[r2SCAN0] RbMg4YAs4 (P2/m): calculated Eg^dir = 2.445 eV
[r²SCAN] monoclinic germanium oxide (C2/c, #15): calculated Eg^dir = 3.994 eV [measured: GeO2 (rutile, P42/mnm): band gap 4.68 eV (10 K, optical absorption)]
[HSE06] Sr2AlNbO6 (P4/mmm): calculated Eg^dir = 2.255 eV
[PBEsol] BaF2 (Fm-3m), on the lattice of SrF2: calculated Eg^dir = 7.489 eV [measured: unstrained BaF2 (fluorite, Fm-3m): smallest direct gap 11.0 eV (single crystal, Γ15-Γ1 interband transition, above exciton peak, reflection spectra)]